First-principles data

delafossite CuRhO2
functional: PW91
calculated E_gap: 0.66 eV
experiment: optical gap = 1.9 eV (roughly, at an unstated temperature, by diffuse reflectance, on a powder)

trigonal GaAlPSb (space group P3m1), (11-20) surface, 8.3-Å-thick slab
functional: HSE06 hybrid DFT
calculated E_gap: 1.85 eV

diamond (carbon)
functional: DFT-LDA
calculated E_gap: 4.26 eV
experiment: band gap = 5.47 eV (diamond II)

monoclinic hafnium zirconium selenide HfZrSe4 (space group P21/m), 2D slab, 2-layer-thick film
functional: HSE03
calculated E_gap: 0.81 eV

monoclinic Sb4SeTe5 (space group C2/m), (010) surface, 6.3-Å-thick slab
functional: WC
calculated E_gap: 0.00 eV

rhombohedral In3Al2As2Sb3 (space group R3m), (11-20) surface, 8.9-Å-thick slab
functional: revPBE+D3(BJ)
calculated E_gap: 1.06 eV

monoclinic SnSi3CGe3 (space group Cm), (010) surface, 7.6-Å-thick slab
functional: HSE06 hybrid DFT
calculated E_gap: 0.00 eV

CoSBr, 2D slab
functional: r2SCAN meta-GGA
calculated E_gap: 0.20 eV